Computed values

[LDA] ordered Ge₁.₅Si₁.₅N₄ (C2), B_Si (site 2 of 2), 1 in 6 (remark: doubtful: it includes the strain energy of another functional's geometry): substitution energy = 2.8 eV
[r²SCAN] zinc-blende GaN, (110)-oriented surface, 8.1 Å film: electron affinity = 4.0 eV [experiment: GaN (P63mc): electron affinity = 4.06 eV (approximate)]
[r²SCAN] GeBiSb3Te7 (P3m1), neutral Te vacancy (site 6 of 7), 36-atom cell: calculated widest gap near the Fermi level = 0.235 eV, calculated gap between filled and empty levels = 0.235 eV
[revPBE+D3] rock-salt BaS (Fm-3m), (110)-oriented surface, 20.2 Å film: surface energy = 0.9 J/m²
[PET-OMat-S (machine-learned potential)] ScInAlN₃ (P3m1), Al_In⁰, 24-atom cell, from the pure elements: defect formation energy = -2.6 eV
[PET-OMat-S (machine-learned potential)] InVC₂ (R3m): bulk modulus = 133 GPa
[PBE+D3(BJ)] Pb2SnSiCl12 (C2) (remark: doubtful): mean electron mass = 1.61 electron masses
[LDA] SnO (Pmn2₁), Cl_O, 1 in 16: calculated widest gap near the Fermi level = 1.233 eV, calculated gap between filled and empty levels = 0.000 eV [experiment: undoped SnO (P4/nmm): band gap = 0.7 eV]